Computed values

[HISS] monoclinic C7H4Cl2O (P21), biaxial ε_∥ = +1.5%, (001) plane (remark: doubtful): m_h* (harmonic average over directions) = 2.925 mₑ
[r2SCAN meta-GGA] tetragonal Ca2ScVO6 (P4/mmm): mass density = 3.783 g cm⁻³, average nearest-neighbor distance = 2.048 Å, length of lattice vector a = 3.931 Å, unit-cell parameter c = 7.729 Å, average distance from the V site to its 6 nearest neighbors = 1.902 Å
[DFT (PBEsol)] monoclinic Au5Sn (P2/m): volume = 17.9 Å^3/atom; vs observed: Au5Sn (R32): volume = 17.88 Å³/atom (diffraction)
[HSE06 hybrid DFT] rhombohedral Rh4PtSi2 (R-3m): ΔH_f = -0.63 eV per atom